Calculations on rhombohedral Cs4AsI (#166) with PET-OMat-S (machine-learned potential) yield a volume of 62 Å³ per atom.

With HSE06, we obtain for η-AuSn4 (#68) (+3% uniaxial strain along [100]) a volume of 26 Å³ per atom. Experiment gives unstrained AuSn4 (Aea2) a volume of 24.84 Å³/atom (diffraction).

Calculations on LaLu2Cu (P4mm) with HSE06 yield a volume of 28 Å³ per atom.

Calculations on rhombohedral ThOHCl (#166) with vdW-DF2 yield a volume of 18 Å³ per atom.

With SevenNet-l3i5 (machine-learned potential), we obtain for hexagonal Mg3Ir2RuIn3 (#189) a volume of 18 Å³ per atom.

Calculations on monoclinic Cu4SnGeS6 (#8) with r2SCAN yield a volume of 19 Å³ per atom.

Calculations on PdSe (P42/mmc) with PET-OMat-S (machine-learned potential) yield a volume of 23 Å³ per atom. In the lab, PdSe (P42/mbc) shows a volume of 19.50 Å³/atom (153 K, diffraction).

Calculations on trigonal Sn3Ge2Si (#156) with r2SCAN+rVV10 yield a volume of 28 Å³ per atom.

Calculations on trigonal Be3Cu5S6Se2 (#156) with r2SCAN yield a volume of 17 Å³ per atom.

With PET-MAD-S 1.6 (machine-learned potential), we obtain for orthorhombic Hg4MgZnSe4Te2 (#21) a volume of 30 Å³ per atom.

Calculations on rhombohedral MgZnO2 (#160) (-1% biaxial strain in the (0001) plane) with PET-OMAD-S (machine-learned potential) yield a volume of 12 Å³ per atom.

Calculations on tetragonal MnFe2CuN (#123) with r2SCAN yield a volume of 11 Å³ per atom.

With r2SCAN, we obtain for monoclinic InGaAlVAs4 (#6) (+2.4% uniaxial strain along [100]) a volume of 25 Å³ per atom.

Calculations on monoclinic MgPbHg2S4 (#8) with HISS yield a volume of 27 Å³ per atom.

Calculations on Ni3C (R-3c) with rev-vdW-DF2 yield a volume of 10 Å³ per atom.

With r2SCAN, we obtain for TiNbAl2 (Pmn21) a volume of 16 Å³ per atom.

Calculations on orthorhombic InAl3N4 (#25) with PBEsol yield a volume of 12 Å³ per atom.

Calculations on trigonal Ti3SSe5 (#156) with rVV10 yield a volume of 22 Å³ per atom.

With PET-MAD-S 1.6 (machine-learned potential), we obtain for cubic CdHfF6 (#225) a volume of 19 Å³ per atom.

Calculations on PbGe9 (I-4m2) with HISS yield a volume of 24 Å³ per atom.

Calculations on orthorhombic Sr2OIBr (#46) (+0.75% biaxial strain in the (100) plane) with vdW-DF-cx yield a volume of 30 Å³ per atom.

Calculations on CsAgC2 (P4/mmm) with HSE06 yield a volume of 31 Å³ per atom.

With PBEsol, we obtain for monoclinic MgV2O6 (#12) (-1.6% biaxial strain in the (001) plane) (remark: doubtful: this method may have relaxed the cell to another structure than the given one) a volume of 13 Å³ per atom. Measurements on unstrained MgV2O6 (C2/m) find a volume of 11.28 Å³/atom (diffraction).

Calculations on Pd4AuSn (C2/m) with r2SCAN yield a volume of 16 Å³ per atom.

With PBEsol, we obtain for cubic AgSn2 (#225) a volume of 25 Å³ per atom.

Calculations on triclinic Li2ZnSnS3Se (#1) with PBEsol yield a volume of 22 Å³ per atom.

With HSE06, we obtain for hexagonal HfPdSi (#187) a volume of 16 Å³ per atom. As measured, HfPdSi (Pnma) has a volume of 16.05 Å³/atom (diffraction).

Calculations on trigonal CoCu2 (#164) with r2SCAN yield a volume of 11 Å³ per atom.

Calculations on monoclinic TaNb3As2P2 (#8) (-2.4% biaxial strain in the (001) plane) with r2SCAN yield a volume of 16 Å³ per atom.

With r2SCAN, we obtain for Pd5Al3 (Cmmm) a volume of 14 Å³ per atom.

Calculations on rhombohedral PdNiO2 (#166) (-1% biaxial strain in the (0001) plane) with LDA yield a volume of 10 Å³ per atom.

Calculations on rhombohedral Hg5Se4Te (#160) (-2.4% uniaxial strain along [0001]) with r2SCAN+D3(BJ)-ATM yield a volume of 30 Å³ per atom.